SevenNet-l3i5 (machine-learned potential) predicts that intermetallic VFeNiZn3 (I4/mmm, no. 139) has a volume of 13 Å³/atom. Experiment gives Rb2CuTaSe4 (Fddd) a volume of 31.01 Å³/atom (diffraction). r2SCAN gives Rb2CuTaSe4 (Fddd) a volume of 32 Å³/atom. HSE06+D3 gives Bi4Sb2Se9 (C2/m, no. 12) a volume of 29 Å³/atom. In the lab, LiNbO2 (P63/mmc) shows a volume of 9.66 Å³/atom (diffraction). PBEsol gives lithium niobite (P6_3/mmc, no. 194) a volume of 9 Å³/atom. HSE06 gives calcium indium oxide (Cmcm, no. 63) a volume of 13 Å³/atom. r2SCAN predicts that intermetallic Ti2TaNbMo12 (I4/mmm, no. 139) has a volume of 16 Å³/atom. SevenNet-0 (machine-learned potential) predicts that intermetallic FeCo3Ni12 (Amm2, no. 38) has a volume of 11 Å³/atom. PBEsol gives BaPb4TeS4 (Imm2) a volume of 28 Å³/atom. r2SCAN gives intermetallic V2MoAu (P4/nmm, no. 129) a volume of 15 Å³/atom. r2SCAN+SOC gives lanthanum rhodium phosphide (LaRh2P2) (P4/nmm, no. 129) a volume of 17 Å³/atom. PET-OMAD-S (machine-learned potential) predicts that MgHfPt2As2 (I-42d) has a volume of 19 Å³/atom. Measurements on MoTe2 (P63/mmc) find a volume of 24.96 Å³/atom (diffraction). LDA predicts that molybdenum(IV) telluride (P-6m2, no. 187) has a volume of 25 Å³/atom. PBEsol gives Mg2Zn6SeS3Te4 (Fmm2) a volume of 25 Å³/atom. r2SCAN predicts that intermetallic RhPt2CuNi4 (I4/mmm, no. 139) has a volume of 12 Å³/atom. PET-OMat-S (machine-learned potential) predicts that hafnium titanium telluride (Hf5TiTe6) (P-62m, no. 189) has a volume of 23 Å³/atom. PBEsol predicts that Ru2Pt2NiAl5 (P4/mmm) has a volume of 13 Å³/atom.